Computed values

* monoclinic As2 Rh1 (P21/c): GGA-PBEsol elastic Debye temperature 418.8 K
* orthorhombic Ag1 Al1 Mo5 Ru1 (Pmm2): GGA-PBEsol elastic Debye temperature 438.8 K
* rhombohedral C1 O1 Zr2 (R-3m): HSE elastic Debye temperature 603.1 K
* monoclinic Br2 Cs5 F2 H1 (C2/m): SevenNet-l3i5 (machine-learned potential) elastic Debye temperature 130.4 K
* monoclinic Ga2O3: r²SCAN elastic Debye temperature 546.8 K; vs experimental value: Debye temperature = 562 K (single crystal, from elastic constants measured by resonant ultrasound spectroscopy)
* MoSi2C3 (Imm2): GGA-PBEsol elastic Debye temperature 660.3 K
* GaB3Sb3As (Pmm2): PET-MAD-S 1.6 (machine-learned potential) elastic Debye temperature 416.2 K
* orthorhombic In1 La1 S3 (Pnma): PET-OMat-S (machine-learned potential) elastic Debye temperature 251.7 K
* hexagonal Mo1 Si2 W1 (P-6m2): GGA-PBEsol elastic Debye temperature 465.4 K
* tetragonal In2 O2 Sn1 Ti5 (I4/mmm): MACE-MPA-0 (machine-learned potential) elastic Debye temperature 313.7 K
* BaPbSO6 (P312): DFT-LDA elastic Debye temperature 341.0 K
* orthorhombic Al2 Cu1 Pt1 (Cmme): GGA-PBEsol elastic Debye temperature 391.0 K
* rhombohedral Ca1 Cl2 Sr1 (R-3m): GGA-PBEsol elastic Debye temperature 181.2 K
* rhombohedral Pd (R-3m): PET-OMAD-S (machine-learned potential) elastic Debye temperature 225.1 K; vs experimental value: Pd (phase not stated): Debye temperature = 275 K (calorimetric, from heat capacity near T = half theta)
* Ti2MoAl (P4/mmm): GGA-PBEsol elastic Debye temperature 441.8 K
* orthorhombic Au1 Ba2 Cd3 Ge4 (C222): GGA-PBEsol elastic Debye temperature 230.3 K
* Pt4AgTi5 (Pmmm): EAM (force field) elastic Debye temperature 225.5 K
* monoclinic O8 Sc1 Ta2 Y1 (P2): HSE elastic Debye temperature 435.5 K
* Hf3ZrN4 (Cmmm): GGA-PBEsol elastic Debye temperature 537.9 K
* Zr2Ir2BiSb (P-4m2): DFT-LDA elastic Debye temperature 292.9 K
* BaSr2MgO (P4/mmm): SevenNet-0 (machine-learned potential) elastic Debye temperature 203.9 K
* orthorhombic Cu2 Ge1 Se2 Te2 Zn1 (Fmm2): GGA-PBEsol elastic Debye temperature 241.6 K
* orthorhombic As3 Sc4 Se1 (Cmmm): GGA-PBEsol elastic Debye temperature 420.7 K
* trigonal Be1 Mg1 Te4 Zn2 (P3m1): GGA-PBEsol elastic Debye temperature 222.4 K
* orthorhombic Al1 Hf5 (Cmmm): GGA-PBEsol elastic Debye temperature 242.4 K
* rhombohedral Ca1 Hf1 Sb2 (R3m): GGA-PBEsol elastic Debye temperature 217.0 K
* Cu2HgSiSTe3 (Cm): GGA-PBEsol elastic Debye temperature 220.1 K
* orthorhombic Cs1 F4 Li1 Rb2 (Imm2): GGA-PBEsol elastic Debye temperature 201.0 K
* rhombohedral In1 S2 Y1 (R-3m): WC elastic Debye temperature 290.1 K
* Nb4Pt (Fmmm): GGA-PBEsol elastic Debye temperature 300.6 K
* monoclinic Bi1 La1 O2 Se1 (P21/m): GGA-PBEsol elastic Debye temperature 200.6 K
* tetragonal F1 Se1 Y1 (P4/nmm): GGA-PBEsol elastic Debye temperature 387.8 K